Calculated properties

| Formula | Space group | Functional | Result | measured |
|---|---|---|---|---|
| monoclinic Al₄P₂AsSb | Cm, no. 8 | DFT-PBE | average volume per atom 23.6 Å3/atom | - |
| NaSb | P21/c | DFT-PBE | lattice parameter along the a axis 6.791 Å; b-axis lattice constant 6.409 Å; cell length c 12.54 Å; mass per unit volume 3.958 g/cc; average nearest-neighbour interatomic distance 3.074 Å; conventional unit-cell parameter β 117.1 deg | a = 6.8, b = 6.34, c = 12.48 Å (experimental cell quoted from Crystal Structures 1, on the paper's own axes), density 4.03 g/cm³ (monoclinic, calculated from crystal structure) |